First-principles data

Ni6SnTe2(100) slab [#107], 3.7 Å thin film by HSE12s => WF 4.52 eV
Ca3V2O8 [#12], Sn replacing vanadium (Sn_V), 1 out of 8 by r²SCAN => calculated widest gap in the density of states around EF 3.016 eV, calculated highest occupied to lowest unoccupied eigenvalue gap 0.790 eV [experiment: undoped Ca3V2O8 (R3c): optical gap 3.55 eV (powder, UV-vis diffuse reflectance onset)]
CoSeS [P213], (001) surface, 11.1 Å film by MACE-MPA-0 (machine-learned potential) => surface energy per unit area 0.44 J m-2
Mn2IrRhCo2Al2 [#115], neutral antisite Co on the Al sublattice (Co_Al), 32-atom cell, μi = μi(pure element) by PBEsol => ΔEf 2.49 eV
Ca2RuAlO6 [#225] by HSE06 (remark: not the ground state) => ΔHf -2.37 eV per atom
SrMgAgAl2 [#44], neutral antisite Mg on the Sr sublattice (Mg_Sr), 25 atoms/cell by r2SCAN+D3(BJ) => DOS near EF (about ±0.4 eV) 0.436 states/eV per atom
NiCu2(0001) slab [#164], 12.2 Å thin film by WC (remark: doubtful: it includes the strain energy of another functional's geometry) => surface energy per unit area 1.71 J m-2
Pt5CdSi [#123] by r²SCAN => DOS near EF (about ±0.4 eV) 0.604 states/eV per atom
Rh2Ge, (100) film, about 11 Å thick, with Ir for the outermost Rh by HSE06 => WF 4.70 eV
ScAlN2, (001) film, t_film ≈ 8 Å, surface ∥ parent {100}_cubic, outermost Sc → Ga by r²SCAN => electron affinity (EA) 3.93 eV
CaPtPdGa2 [P4/nmm], (100) surface, 8.2 Å film by r²SCAN => surface energy per unit area 1.12 J m-2
La2Pd5Ge2 [#123] by rev-vdW-DF2 => DOS near EF (about ±0.4 eV) 0.472 states/eV per atom
K2MgSnTe4 [#121] by SOGGA (remark: without LO-TO splitting) => ω_max(Γ) 249 cm^-1
TbRuGa3 [#221], Ag replacing Ru (Ag_Ru), 1 out of 6 by HSE06 => DOS near EF (about ±0.4 eV) 0.286 states/eV per atom, spin polarisation near the Fermi level 0.01 %, maximum atom-resolved spin moment 6.063 μ_B
PdAuSnBi(11-20) slab [#156], 4.3 Å thin film by HSE06 => WF 4.03 eV
Ni2Ge3O8(110) slab [#12], 14.6 Å thin film by HSE03 => electron affinity (EA) 4.22 eV